Simulation summary

- Sr2SiGeS6 [Fm-3m]: DFT-PBEsol cell volume per atom 20.7 Å^3/atom
- tetragonal Sc5ZrRh4 [P4/mmm]: DFT (r2SCAN) cell volume per atom 18.0 Å^3/atom
- tetragonal ZrCoNi6 [P4/mmm]: DFT (LDA) cell volume per atom 11.2 Å^3/atom
- tetragonal CaMg4Au2 [P4_2/mnm]: PET-MAD-S 1.6 (machine-learned potential) cell volume per atom 21.9 Å^3/atom
- monoclinic Li2TlAsSeS3 [Cm]: MS-PBEl cell volume per atom 24.4 Å^3/atom
- rhombohedral MoCu5 [R32]: DFT-PBEsol cell volume per atom 12.2 Å^3/atom
- Cs3BAs2 [C2/c]: DFT (r2SCAN) cell volume per atom 39.7 Å^3/atom
- cubic ZrFe2Zn20 [Fd-3m]: r2SCAN-L cell volume per atom 14.4 Å^3/atom
- La2Sc [R32]: DFT-PBEsol cell volume per atom 30.6 Å^3/atom
- Pt2PdB [Cmcm]: PET-MAD-S 1.6 (machine-learned potential) cell volume per atom 13.4 Å^3/atom
- monoclinic Ti8Ir2Ga [C2/m]: PET-OMAD-S (machine-learned potential) cell volume per atom 15.4 Å^3/atom
- orthorhombic ordered CdSe0.2Te0.8 [Imm2]: DFT (r2SCAN) cell volume per atom 33.9 Å^3/atom
- Pt2Pd5 [C2/m]: DFT (r2SCAN) cell volume per atom 15.0 Å^3/atom
- tetragonal Zr5NiZn4 [P4/mmm]: DFT-PBEsol cell volume per atom 17.4 Å^3/atom
- ScTiNi [P-62m]: SevenNet-0 (machine-learned potential) cell volume per atom 16.9 Å^3/atom
- TaZn3 [P63/mmc]: PET-MAD-S 1.6 (machine-learned potential) cell volume per atom 14.7 Å^3/atom
- trigonal Sc6Pb2S [P-3m1]: MACE-MPA-0 (machine-learned potential) cell volume per atom 23.0 Å^3/atom
- Al8N4P2SbAs [Pm]: DFT-PBEsol cell volume per atom 15.3 Å^3/atom
- tetragonal CaPb [P4/mmm]: PET-OMat-S (machine-learned potential) cell volume per atom 30.2 Å^3/atom
- monoclinic V3RuCN [C2]: DFT (r2SCAN) cell volume per atom 10.7 Å^3/atom
- NaAlSe2 [I-42d]: hybrid DFT (HSE06) cell volume per atom 26.4 Å^3/atom; vs experiment: NaAlSe2 (C2/c): volume 24.88 Å³/atom (diffraction)
- orthorhombic ordered Sn0.25Ge0.75 [Pmm2]: PET-OMat-S (machine-learned potential) cell volume per atom 27.0 Å^3/atom
- tetragonal potassium manganese chloride [P4/mbm]: hybrid DFT (HSE06) (remark: not the ground state) cell volume per atom 25.3 Å^3/atom
- BaMoF6 [R-3m]: r2SCAN+D3(BJ)-ATM cell volume per atom 14.8 Å^3/atom
- rhombohedral InTeS2 [R-3m]: PET-OMAD-S (machine-learned potential) cell volume per atom 24.8 Å^3/atom
- rhombohedral PtNi2Si4 [R-3m]: DFT (r2SCAN) cell volume per atom 13.6 Å^3/atom
- orthorhombic AgTaSe2S [Cmc2_1]: PET-OMAD-S (machine-learned potential) cell volume per atom 19.5 Å^3/atom
- Pt8SeS7 [P1]: GFN1-xTB (tight binding) cell volume per atom 18.0 Å^3/atom
- tetragonal Pt5GeP [P4/mmm]: DFT-PBEsol cell volume per atom 15.1 Å^3/atom
- monoclinic Ag2ZnSiO4 [Pc]: DFT (r2SCAN) cell volume per atom 13.0 Å^3/atom; vs experiment: volume 12.98 Å³/atom (diffraction)
- tetragonal Y6Cu2Zn3Ag [I4mm]: DFT (r2SCAN) cell volume per atom 22.2 Å^3/atom
- tetragonal silver aluminate [I-42d]: MACE-MPA-0 (machine-learned potential) cell volume per atom 13.2 Å^3/atom; vs experiment: AgAlO2 (P63/mmc): volume 11.09 Å³/atom (diffraction)